Calculated properties

When Al2AsSb in R3m (-1% uniaxial strain along [11-20]) is calculated with DFT-r2SCAN, the minimum optical phonon frequency ω_min at the Γ point (imaginary modes negative) is 63.55 cm⁻¹, the isotropic average of the lattice thermal conductivity tensor at room temperature is 46.65 W/(m K), the in-plane (⊥ c) lattice thermal conductivity at room temperature is 50.03 W/(m K), the c-axis component of the lattice thermal conductivity tensor at room temperature is 39.88 W/(m K) and the isotropic average of the lattice thermal conductivity tensor at room temperature in the absence of isotopic disorder is 47.72 W/(m K). When W4Rh in I4/m is calculated with LDA (VWN), the N(E) within ~0.2 eV of E_F is 1.049 states/eV per atom. When NiAlGe in F-43m (+0.8% uniaxial strain along [110]) is calculated with rev-vdW-DF2, the minimum optical phonon frequency ω_min at the Γ point (imaginary modes negative) is 190.7 cm⁻¹. When Al3PAsSb in C222 (-2% uniaxial strain along [010]) is calculated with DFT-r2SCAN, the d_max from Sb to its first coordination shell is 2.616 Å and the mean lateral strain ε_lat is 0.664 %. When ScBr2I in P63/mmc is calculated with DFT-r2SCAN, the calculated energy band gap is 0.00 eV. We ran DFT-HSE06 on ZnCd2HgS4 in P-42m and found that its mean atomic volume is 24.1 Å³/atom. We ran DFT-r2SCAN on Ba2O2Te in C2/m and found that its effective mass of electrons is 0.44 mₑ. When Fe2Co3Pd in P4mm (on the lattice of Fe2Co3Ni) is calculated with r²SCAN+rVV10, the calculated energy band gap is 0.00 eV. We ran DFT-r2SCAN on AgAuO2 in Pmmm (on the lattice of AgCuO2) and found that its N(E) within ~0.2 eV of E_F is 0.237 states/eV per atom, its mean Fermi velocity ⟨v_F⟩ is 3.503 10⁵ m/s, its Drude plasma energy ħω_p averaged over directions is 2.572 eV and its orientationally averaged ρλ figure of merit is 29.96 10⁻¹⁶ Ω m². We ran DFT-PBEsol on half-Heusler GdPdSb and found that its minimum optical phonon frequency ω_min at the Γ point (imaginary modes negative) is 141.8 cm⁻¹. When CsVTe2 in C2/c is calculated with DFT-r2SCAN, the highest spin magnetic moment among all atomic sites is 2.098 μ_B. When CuAgIn in Cc is calculated with DFT-r2SCAN, the N(E) within ~0.4 eV of E_F is 0.214 states/eV per atom and the highest phonon frequency at q = 0 for the cell used in the calculation is 213.1 cm⁻¹. When Pt4Cu in I4/mmm is calculated with DFT-PBEsol (remark: without LO-TO splitting), the maximum zone-center phonon frequency (no LO-TO splitting) is 232 cm⁻¹. We ran DFT-PBEsol on In2Al2Sb3As in R3m and found that its minimum optical phonon frequency ω_min at the Γ point (imaginary modes negative) is 29.62 cm⁻¹. When Pb2AlNbO6 in Pmm2 is calculated with DFT (LDA) (remark: doubtful), the effective mass of electrons is 0.78 mₑ. When PdTeIBr in P21/m is calculated with rVV10, the mean atomic volume is 29.5 Å³/atom. When InAlPAs in P3m1 (at 3 GPa) is calculated with DFT-r2SCAN, the calculated direct gap E_g,dir is 1.917 eV. We ran HISS on Sn2PtS6 in P-3m1 (on the lattice of Sn2PtSe6) and found that its calculated energy band gap is 1.68 eV. When BaRh2Sn in R-3m (+1.5% uniaxial strain along [0001], other dimensions held) is calculated with r²SCAN+SOC, the N(E) within ~0.2 eV of E_F is 0.698 states/eV per atom, the mean Fermi velocity ⟨v_F⟩ is 4.317 10⁵ m/s, the total energy per atom referenced to zero strain is 1.539 meV per atom and the σ (uniaxial, tension positive) is 1.304 GPa. When LuTaO4 in P2/c (+0.8% uniaxial strain along [010]) is calculated with DFT-r2SCAN, the mean atomic volume is 12.0 Å³/atom. When unstrained LuTaO4 (P2/c) is measured, the volume is 11.92 Å³/atom (diffraction). When Au2NiAg3In2 in C222 is calculated with DFT-PBEsol, the mean atomic volume is 16.9 Å³/atom. When Ni4Al3In5 in P-43m is calculated with DFT-PBEsol, the B_0 is 104 GPa. When Ti2IrAl5 in C222 is calculated with DFT-PBEsol, the calculated energy band gap is 0.00 eV. When ZrTi2Se3H3I3 in Cm is calculated with PET-OMAD-S+D3(BJ) (machine-learned potential), the mean atomic volume is 17.5 Å³/atom.